formula & symmetry & theory & result & experimental value \\
\hline
CaWO4 & I41/a & DFT-r2SCAN & volume 13 Å³/atom & volume 13.03 Å³/atom (diffraction) \\
AlB2-type MgB2 & - & DFT-r2SCAN & shear modulus 128 GPa; Young's modulus 300 GPa & shear modulus 115.6 GPa (polycrystal, 295 K, resonant ultrasound spectroscopy), Young's modulus 273.5 GPa (ceramic, resonant ultrasound spectroscopy) \\
Al3 Au1 Sc4 & No. 123 & DFT-r2SCAN & shear modulus 39 GPa; Young's modulus 103 GPa & - \\
Bi3 Cu1 O6 & No. 10 & r2SCAN+U & net moment 0.0 μB/atom & - \\
As4S5 & P21/m & r2SCAN+rVV10 & energy of formation -0.2 eV/atom & - \\
Al1 Li1 Se2 & No. 33 & r2SCAN+rVV10 & net moment 0.0 μB/atom & - \\
Mg5 O6 Zn1 & No. 12 & DFT-r2SCAN & density 4.18 g/cm³; energy above competing phases 15 meV/atom; cohesive energy 4.99 eV/atom & - \\
Al16 Rh7 Sc6 & No. 225 & linear response in PBEsol & electron-phonon coupling λ 0.67 & - \\